Compound  Symmetry  Method  Bulk modulus B0 [GPa]  observed
ε-CoSi  -  GGA-PBEsol  242  bulk modulus 207 GPa
NaScTe2  P-3m1, No. 164  r²SCAN  35  -
Zn2SnSb2Te  R3m, No. 160  r2SCAN+rVV10  49  -
Sc2WMn6  I41/amd  GGA-PBEsol  211  -
Mn3Pd2  Immm, No. 71  r²SCAN  122  -
Au2GeP2  I41md, No. 109  r²SCAN  93  -
K4LiFe3Cl14  C2/m, No. 12  r2SCAN+U+rVV10  27  -
Fe2Al9  P21/c  r²SCAN  102  -